Computed values

Within SevenNet-l3i5 (machine-learned potential), Sn2Nb2O7 (space group C2/m) is found to have an atomic volume of 14 Å3/atom. Within r2SCAN, TaNiSi (space group F-43m) (external pressure of 5 GPa) is found to have a DOS within ~0.2 eV of EF of 0.687 states/eV per atom, a ⟨vF⟩ of 4.035 10⁵ m/s, a Drude ħω_p (rms average over x, y and z) of 4.834 eV and a product of resistivity and electron mean free path, averaged over directions of 9.243 10⁻¹⁶ Ω m². When MnSe2 (P-3m1) is measured, the saturation moment per atom is 1.3 μB (monolayer, film, approximate, MBE-grown on GaSe-seeded GaAs). Within HSE06, MnSe2 (space group P63/mmc) (on the lattice of VSe2) is found to have a net spin moment of 1.0 μB/atom. ZrSi2C3 (space group Imm2) was studied in r2SCAN (remark: without LO-TO splitting), where its highest phonon wavenumber at q = 0 (without LO–TO splitting) equals 798 1/cm. Hf2CSe (space group P63/mmc) was studied in SCAN, where its DOS within ~0.2 eV of EF equals 0.169 states/eV per atom. Within rVV10, NbOClBr2 (space group C2) is found to have a lowest q = 0 optical phonon frequency ν_opt (minus sign if imaginary) of 39.32 1/cm. Within PBEsol, Ga5AgS8 (space group F-43m) is found to have a B0 of 84 GPa. Within HSE06, Mg4TiSiO8 (space group F-43m) is found to have a calculated band gap of 6.5 eV. double perovskite MgLa2GeO6 (external pressure of 20 GPa) was studied in HSE06 (remark: without LO-TO splitting), where its highest phonon wavenumber at q = 0 (without LO–TO splitting) equals 846 1/cm. Sn2Ge5Si (space group P3m1) (uniaxial strain ∥ [0001]: +3%) was studied in GFN1-xTB (tight binding), where its ΔE vs. the undeformed cell equals 6.707 meV/atom and its uniaxial stress σ (positive in tension) equals 2.599 GPa. Within rVV10, Rb2PbSe2O8 (space group R-3m) is found to have an average electron effective mass of 0.60 m0. In experiments on NaInO2 (rhombohedral delafossite, R-3m), the band gap is 3.9 eV (powder, diffuse reflectance spectroscopy). Within DD-PBE0+SOC, NaInO2 (sodium indate) (space group P6_3/mmc) is found to have a calculated band gap of 4.5 eV. Experiment gives AlN (P63mc) at ambient pressure a volume of 10.43 Å³/atom (diffraction). AlN (aluminum nitride) (space group F-43m) (external pressure of 4 GPa) was studied in MEAM (force field), where its atomic volume equals 10 Å3/atom. Within HSE06, Ba4LaNd3N4 (space group I4mm) is found to have a calculated band gap of 0.0 eV. Hf3Si5C8 (space group P3m1) was studied in PBEsol, where its lowest q = 0 optical phonon frequency ν_opt (minus sign if imaginary) equals -25.55 1/cm. LaPtBi (lanthanum platinum bismuthide) (space group F-43m) (in the ScPtBi lattice) was studied in HSE06, where its calculated band gap equals 1.1 eV. Within PBEsol, TiAlH6 (space group R-3) (remark: doubtful: the cell is unstable against strain in DFT) is found to have an elastic constant C11 of 52.09 GPa, an elastic constant C12 of 40.58 GPa, an elastic constant C13 of 28.99 GPa, an elastic constant C33 of 137.8 GPa and an elastic constant C44 of 23.07 GPa. Within HSE06, ScHfTaO6 (space group P4_2nm) (uniaxial strain ∥ [100]: +1.5%) is found to have a calculated smallest valence-to-conduction band gap at the same k-point of 5.153 eV. Within rVV10, tetradymite Bi2Te2S is found to have a formation enthalpy of -0.3 eV atom⁻¹. HfTa2Zr3N6 (space group P-6m2) (in the HfTa2Nb3N6 lattice) was studied in OFR2, where its DOS within ~0.4 eV of EF equals 0.348 states/eV per atom. Within r2SCAN, GaSnSb (space group P-3m1) (uniaxial strain ∥ [1-100]: -1.5%) is found to have a strain averaged over the two transverse directions of 0.367 %. LaNi3Si (space group P4mm) was studied in MACE-MPA-0 (machine-learned potential) (remark: without LO-TO splitting), where its highest phonon wavenumber at q = 0 (without LO–TO splitting) equals 355 1/cm. NbAuAl2 (space group P4/mmm) (-2% (100) biaxial strain) was studied in HSE06 (remark: without LO-TO splitting), where its highest phonon wavenumber at q = 0 (without LO–TO splitting) equals 349 1/cm. CaYIr2Ga (space group Imm2) was studied in HISS, where its Debye temperature derived from elastic moduli equals 274.5 K. SrAl4S7 (space group C2/c) was studied in r2SCAN, where its lowest q = 0 optical phonon frequency ν_opt (minus sign if imaginary) equals 41.44 1/cm, its one-third of the trace of the high-frequency dielectric tensor equals 4.124 and its direction-averaged n(0) equals 2.031. TaNb2Ru (space group F-43m) was studied in HSE06 (remark: doubtful: it includes the strain energy of another functional's geometry), where its formation enthalpy equals -0.3 eV atom⁻¹. Ti2TaC3 (space group P-3m1) was studied in HSE06, where its atomic volume equals 10 Å3/atom. Na2HgTe2 (space group I4/mmm) was studied in N12 (remark: doubtful), where its low-frequency dielectric constant equals 9. Rb4I3BrF4 (space group Amm2) (+1.5% [001] uniaxial strain, lateral dimensions fixed) was studied in HSE06, where its calculated smallest valence-to-conduction band gap at the same k-point equals 2.752 eV. Within r2SCAN, In4GaBP6 (space group C222) is found to have a volumetric mass density of 4.559 g/cm³, a mean nearest-neighbour distance of 2.325 Å, a lattice constant a of 5.560 Å, a cell length b of 17.09 Å, a c lattice constant of 5.565 Å and an average distance from the P site to its first coordination shell of 2.368 Å. Within r2SCAN+D3(BJ)-ATM, Na2CdSnS4 (space group I-4) is found to have an atomic volume of 26 Å3/atom. 4H-germanium (uniaxial strain ∥ [11-20]: -0.8%) was studied in PET-OMat-S (machine-learned potential), where its ΔE vs. the undeformed cell equals 0.564 meV/atom and its uniaxial stress σ (positive in tension) equals -0.901 GPa.